DFT results

When a Cl substitutional on O in cubic ZrOS (1 out of 8) is calculated with DFT (LDA), the length of lattice vector a is 5.708 Å, the average of the 3 shortest interatomic distances from the doping site is 2.427 Å and the relative change in volume per atom is 4.857 %.
When neutral Li at an interstitial site in WSiC2 (space group P3m1) (32-atom cell, μ_i = μ_i(pure element)) is calculated with DFT-PBE (remark: doubtful: it includes the strain energy of another functional's geometry), the E_f is 1.1 eV.
We ran DFT-PBE on the (111) surface of L12 PdPt3 (11.4 Å thick film) and found that its mean NN distance is 2.784 Å, its film thickness t from the outermost nuclear positions is 9.290 Å and its closest atom–atom distance is 2.777 Å.
We ran DFT-PBE on the (010) surface of Sc3Al2N5 (space group Immm) (6.6 Å thick film) and found that its VBM depth below vacuum is 4.0 eV.
We ran MACE-MPA-0 (machine-learned potential) on L11 CuNi and found that its formation energy is 0.0 eV per atom.
When the (11-20) surface of ZrTiGe2 (space group P-6m2) (7.9 Å thick film) is calculated with DFT-PBE, the vacuum work function is 4.1 eV.
We ran DFT-PBE on monoclinic CuF2 (space group P21/c) and found that its volume per atom is 12 Å^3/atom. Measurements on CuF2 (P21/c) find a volume of 11.45 Å³/atom (diffraction).
When the (100) surface of epsilon-Au3In (7.0 Å thick film) is calculated with DFT (LDA), the surface energy σ is 1.0 J/m².
When Al2GaP3 (space group Cmc21) is calculated with GFN1-xTB (tight binding), the volume per atom is 22 Å^3/atom.
When the (111) surface of C (space group Fd-3m) (film thickness: 6.2 Å, termination: H) is calculated with DFT-r2SCAN (remark: doubtful: it includes the strain energy of another functional's geometry), the surface formation energy with respect to the bulk and H2 molecules is -0.943 J/m².
We ran DFT-PBEsol on InGa2Al9N12 (space group P31m) and found that its calculated VBM–CBM gap is 2.7 eV.
We ran DFT (LDA) on a neutral Ti vacancy in TiSnSe4 (space group P-3m1) (24-atom cell, from the pure elements) (remark: doubtful: it includes the strain energy of another functional's geometry) and found that its E_f is 5.1 eV.
When a (11-20) film of CoPt (about 8 Å thick ({110} on the underlying cubic axes)) is calculated with DFT-r2SCAN, the magnetization M is 1.2 μ_B/atom.
When a Ni substitutional on Pd in PtPdSi (space group I-4m2) (1 out of 8) is calculated with DFT-PBE, the ΔE_sub is 0.3 eV.
We ran DFT-PBEsol on the (0001) surface of GaAlO3 (space group R-3) (4.4 Å thick film) and found that its VBM depth below vacuum is 5.9 eV.
When Sc3GaBAl3N8 (space group Pm) is calculated with WC (remark: doubtful: it includes the strain energy of another functional's geometry), the ΔH_mix relative to Sc3Ga2Al3N8 (Pm) and Sc3B2Al3N8 (Pm) is 38.08 meV per atom.
When a 2D form of HgSbSe2S is calculated with DFT-PBEsol (remark: doubtful), the conduction band minimum below the vacuum level is 4.9 eV.
When ZnCdCu2F8 (space group I422) is calculated with SevenNet-0 (machine-learned potential), the maximum phonon frequency at Γ (simulation cell) is 425.3 1/cm.
When CuAuSn (space group I4/mmm) is calculated with DFT-PBE, the volume per atom is 19 Å^3/atom.
We ran rev-vdW-DF2 on a sheet of MoWSe4 (space group C2/m) (2 layers) and found that its conduction band minimum below the vacuum level is 3.9 eV.
When CdZn4Te5 (space group R3m) is calculated with bond-order (force field), the arithmetic mean of the Voigt and Reuss shear moduli is 19.18 GPa, the VRH-averaged elastic modulus E is 51.05 GPa, the elastic stiffness coefficient c11 is 73.53 GPa, the elastic stiffness coefficient c12 is 37.39 GPa, the elastic stiffness coefficient c13 is 35.73 GPa and the elastic stiffness coefficient c33 is 88.20 GPa.
We ran DFT-PBEsol on Ta3Nb2Si3C2 (space group Imm2) and found that its formation energy is -0.2 eV per atom.
We ran DFT-PBEsol on the (100) surface of TaNbSe8 (space group P422) (5.9 Å thick film) and found that its calculated VBM–CBM gap is 0.0 eV.
When NiO (space group Fm-3m) is calculated with DFT-PBEsol (remark: not the ground state), the length of lattice vector a is 4.111 Å, the ρ is 7.140 g cm⁻³, the mean NN distance is 2.056 Å and the average distance from Ni to its 6 nearest neighbors is 2.056 Å. Experimentally, it has a = 4.177 Å (fcc) and a density of 6.7 g/cm³ (bunsenite).